Q: What does rVV10 give for nickel dichloride (P2_1/c) (remark: doubtful: it relaxed to a cell whose proportions differ from the given one's by over 8%)?
A: The calculated min. direct gap is 0.268 eV.
In experiments on NiCl2 (R-3m), the band gap is 4.7 eV (single crystal, 100 K, photoconductivity).

Q: What does r2SCAN+rVV10 give for YClAt2 (R3m)?
A: The calculated min. direct gap is 2.184 eV.

Q: What does evGW0@r2SCAN give for vacancy-ordered double perovskite Cs2PtCl6 (Fm-3m) (-0.8% uniaxial strain along [110])?
A: The calculated min. direct gap is 5.011 eV.
Measurements on unstrained Cs2PtCl6 (Fm-3m) find an optical gap of 2.16 eV (powder).

Q: What does LAK give for gamma-Si3N4 (Fd-3m)?
A: The calculated min. direct gap is 4.505 eV.
In experiments on it, the band gap is 5.05 eV.

Task: estimate the evGW0@r2SCAN result for osmium(VIII) oxide (I-42m).
Answer: calculated min. direct gap 7.449 eV

Q: What does vdW-DF3-opt1 give for Ge2H12B2N2 (P2_1/c)?
A: The calculated min. direct gap is 3.889 eV.

Q: What does revTPSS give for silver niobium oxide (R-3)?
A: The calculated min. direct gap is 2.270 eV.
When AgNbO3 (Pbcm) is measured, the optical gap is 2.8 eV (roughly, at an unstated temperature, by optical absorption, on a polycrystal).

Q: What does mBEEF give for Be4CsAs3 (P4/mmm)?
A: The calculated min. direct gap is 1.022 eV.

Q: What does GW (G0W0 from r2SCAN) give for La2STeH2 (P-3m1) (+1% uniaxial strain along [1-100])?
A: The calculated min. direct gap is 3.027 eV.

Task: estimate the LC-ωPBE result for ZnSr2PAs (Cmc2_1).
Answer: calculated min. direct gap 5.819 eV

Q: What does RS-DDH give for PtSe2O8 (C2/m)?
A: The calculated min. direct gap is 4.762 eV.

Q: What does B3LYP give for ordered Cd0.4Hg0.6Te (I-4m2)?
A: The calculated min. direct gap is 0.554 eV.

Q: What does HSE give for Al3Ga4PAs6 (R3m)?
A: The calculated min. direct gap is 1.821 eV.

Task: estimate the LC-ωPBE result for elemental selenium (C2/c) (under biaxial strain of +0.5% in the (001) plane).
Answer: calculated min. direct gap 6.774 eV
In the lab, unstrained Se (P3221) shows a smallest direct gap of 1.95 eV (at an unstated temperature).

Q: What does TASK give for ordered LaTa0.5Nb0.5O4 (C2)?
A: The calculated min. direct gap is 5.053 eV.

Q: What does sX-LDA give for SnSi4 (Imm2)?
A: The calculated min. direct gap is 0.288 eV.

Q: What does HSE give for Rb2CdGe (Cmcm)?
A: The calculated min. direct gap is 0.695 eV.

Q: What does LDA give for GaAl3BP5 (Cm) (-1% axial strain in the [001] direction)?
A: The calculated min. direct gap is 0.943 eV.

Task: estimate the GW (G0W0 from r2SCAN) result for zincblende Si0.5Sn0.5 (+1.5% biaxial strain in (111), no Poisson relaxation).
Answer: calculated min. direct gap 1.035 eV

Q: What does HSE give for InKBr3 (R-3)?
A: The calculated min. direct gap is 2.545 eV.

Task: estimate the HSE12s+SOC result for C4H4GaI3N2 (P-1) (under biaxial strain of -1.6% in the (001) plane).
Answer: calculated min. direct gap 3.169 eV

Q: What does HSE give for Mg3Si2GeP6 (C2)?
A: The calculated min. direct gap is 1.341 eV.

Q: What does PBE0 give for AlGa2N3 (P3m1) (+2% biaxial strain in (0001), no Poisson relaxation)?
A: The calculated min. direct gap is 4.264 eV.
When AlGa2N3 (alloy, P63mc) is measured, the band gap is 4.09 eV (film, photoluminescence peak).

Task: estimate the RS-DDH result for C18H16S2 (P2_1/c).
Answer: calculated min. direct gap 4.713 eV